Simulation summary

Measurements on V (Im-3m) find a volume of 13.85 Å³/atom (diffraction). When V in Im-3m is calculated with MEAM (force field), the V/N is 13.9 Å^3/atom.
When Hf2CoPtGe2 in P3m1 is calculated with DFT (PBEsol), the intrinsic resistivity at 300 K is 66.7 micro-ohm cm.
When CaZnGa4O8 in F-43m is calculated with hybrid DFT (HSE06), the calculated E_gap is 4.23 eV.
When SrCu2SiS4 in I-42m (+3.6% biaxial strain in the (001) plane, other dimensions held) is calculated with r2SCAN+D3(BJ)-ATM, the total energy per atom referenced to zero strain is 27.02 meV per atom and the mean biaxial stress (tension positive) is 5.638 GPa.